DFT results

DFT-PBEsol run on Cu3Au-type PdCu3 finished: atomic volume = 12.2 Å3/atom [expt.: volume 12.56 Å³/atom (diffraction)]
vdW-DF2 run on La4Cu6MnS10 in P-1 finished: atomic volume = 21.7 Å3/atom [expt.: volume 19.36 Å³/atom (diffraction)]
r2SCAN0 run on ZnSnSb2 in I-42d finished: atomic volume = 31.1 Å3/atom
vdW-DF3-opt2 run on rock-salt CaS finished: atomic volume = 22.5 Å3/atom [expt.: volume 23.03 Å³/atom (diffraction)]
r2SCAN+D4 run on anglesite (PbSO4) in Pnma finished: atomic volume = 13.2 Å3/atom
r2SCAN+D3 run on Cr2O3 in R-3c finished: atomic volume = 9.6 Å3/atom [expt.: volume 9.64 Å³/atom (diffraction)]
PET-MAD (a learned potential that was trained on r2SCAN), at its own relaxed structure and not DFT's run on cubic perovskite SrTiO3 finished: atomic volume = 11.9 Å3/atom [expt.: volume 11.91 Å³/atom (diffraction)]
MACE-MPA-0 (a learned potential that was trained on PBE), at its own relaxed structure and not DFT's run on B1 HfC finished: atomic volume = 12.6 Å3/atom
MS2 run on marcasite-type RuP2 finished: atomic volume = 14.5 Å3/atom [expt.: volume 14.42 Å³/atom (diffraction)]
r2SCAN0 run on SrGa2O4 in No. 14 finished: atomic volume = 14.2 Å3/atom [expt.: volume 14.42 Å³/atom (diffraction)]
OFR2 run on Tl3PS4 in No. 62 finished: atomic volume = 26.5 Å3/atom [expt.: volume 26.53 Å³/atom (diffraction)]
revTPSS run on cubic Tl2O3 finished: atomic volume = 15.1 Å3/atom [expt.: volume 14.62 Å³/atom (diffraction)]
SCAN run on hcp Zr finished: atomic volume = 23.5 Å3/atom [expt.: volume 23.28 Å³/atom (diffraction)]
DFT-PBE run on Heusler Ru2HfSn finished: atomic volume = 16.8 Å3/atom
vdW-DF3-opt2 run on Na2SiO3 in Cmc21 finished: atomic volume = 12.9 Å3/atom [expt.: volume 12.58 Å³/atom (diffraction)]
DFT-r2SCAN run on rhombohedral BiFeO3 in R3c finished: atomic volume = 12.4 Å3/atom [expt.: volume 12.47 Å³/atom (295 K, diffraction)]
revTPSS run on orthorhombic ZnAs finished: atomic volume = 19.1 Å3/atom [expt.: volume 19.46 Å³/atom (100 K, diffraction)]
DFT-r2SCAN run on MnPSe3 in No. 148 finished: atomic volume = 24.7 Å3/atom
optB88-vdW run on Ag2MoO4 in No. 227 finished: atomic volume = 14.6 Å3/atom [expt.: volume 14.45 Å³/atom (298 K, diffraction)]
LAK run on orthorhombic OsB2 in No. 59 finished: atomic volume = 9.3 Å3/atom [expt.: volume 9.14 Å³/atom (diffraction)]
BLYP run on Li2EuGeS4 in I-42m finished: atomic volume = 22.1 Å3/atom
BLYP run on LaAu2Ge2 in No. 139 finished: atomic volume = 23.2 Å3/atom
DFT-PBEsol run on Sr3Cu2Sc2O5S2 in No. 139 finished: atomic volume = 14.9 Å3/atom [expt.: volume 15.42 Å³/atom (diffraction)]
DFT-PBEsol run on X2 phase Y2SiO5 finished: atomic volume = 13.2 Å3/atom [expt.: volume 13.83 Å³/atom (diffraction)]